## SrRuP in P4/nmm, (001) slab
r2SCAN+rVV10 results
work function: 3.1 eV

## Cs4ICl3 in Im-3m
r2SCAN+rVV10 results
hole self-trapping energy: 0.75 eV
depth of the self-trapped hole's level: 2.53 eV

## manganese silicon telluride (Mn$_{3}$Si$_{2}$Te$_{6}$) in P$\bar{3}$1c
r²SCAN results
bulk modulus: 36 GPa

## HgThV$_{2}$O$_{8}$ in I$\bar{4}$m2
HSE06 results
calculated band gap: 4.2 eV

## WTc$_{2}$Ge in Fm$\bar{3}$m
r2SCAN+rVV10 results
formation energy: -0.1 eV/atom

## Y$_{4}$Ni$_{4}$I in P$\bar{3}$m1
r2SCAN+rVV10 results
formation energy: -0.5 eV/atom

## WAs2 in C2/m
PBEsol results
volume: 17 Å³/atom

## 1T-silicon(IV) sulfide
r²SCAN results
calculated band gap: 1.8 eV

## BaCO3 in R-3c
r²SCAN results
volume: 17 Å³/atom
expt.: BaCO3 (Pnma): volume 15.19 Å³/atom (diffraction)

## MoS2 with 25% WS2, doped with 10^18.5 cm⁻³ Ta, grown at 800 °C with anion share 0.6 and 10^−4 bar of hydrogen, annealed at 675 °C
Our DFT code (r2SCAN) results
remark: hydrogen from H2 or its compound with the anion, whichever gives it the lower chemical potential; in holes, at the solubility limit
log10 of the doping limit per cm³: 20.66

## Cs$_{2}$Sn$_{2}$O$_{3}$ in Pnma
r²SCAN results
calculated least direct gap: 2.93 eV

## β-BaCu$_{4}$S$_{3}$
r²SCAN results
net magnetic moment: 0.0 μB/atom

## Sn impurity in Al$_{28}$Ga$_{19}$B$_{1}$N$_{48}$
Our DFT code (r2SCAN, Freysoldt) results
(+/−) depth: -0.183 eV
correlation energy U: 0.461 eV
optical ionisation energy: 0.746 eV

## Bi in +2% strained Ge(001) in the presence of As (Δμ = −0.42 eV)
VASP (PBE) results
surface energy: 0.754 J/m²
clearing potential: -0.479 eV
distance to a phase boundary: 0.059 eV
segregation energy: -1.48 eV

## Y$_{2}$Ni$_{2}$Br in P6$_{3}$/mmc
PBEsol results
net magnetic moment: 0.0 μB/atom

## thallium magnesium trichloride (TlMgCl$_{3}$) in Pnma
r2SCAN+rVV10 results
density: 4.62 g/cm³
energy above competing phases: 11 meV/atom
cohesive energy: 3.46 eV/atom

## V$_{2}$CP MAX phase, (0001) slab
r2SCAN+rVV10 results
work function: 5.6 eV

## defect chalcopyrite CdAl$_{2}$Te$_{4}$
an optimally tuned hybrid with spin-orbit coupling results
calculated band gap: 2.5 eV

## TbNiC2 in Amm2, (111) surface
RPBE results
adsorption energy of whole N2 in RPBE: -0.46 eV

## CsPt$_{5}$GaTe$_{2}$ in P4/mmm, (001) slab
r2SCAN+rVV10 results
surface energy: 0.4 J/m2

## CsNi$_{2}$S$_{2}$ in I4/mmm, (101) slab
PBE results
surface energy: 0.2 J/m2

## LaOs4B4 in P42/n
r²SCAN results
formation energy: -0.4 eV/atom

## ThCoSn in Pnma
r²SCAN results
formation energy: -0.4 eV/atom

## FeGaO$_{2}$Cl$_{2}$ in P2$_{1}$
r2SCAN+U results
volume: 21 Å³/atom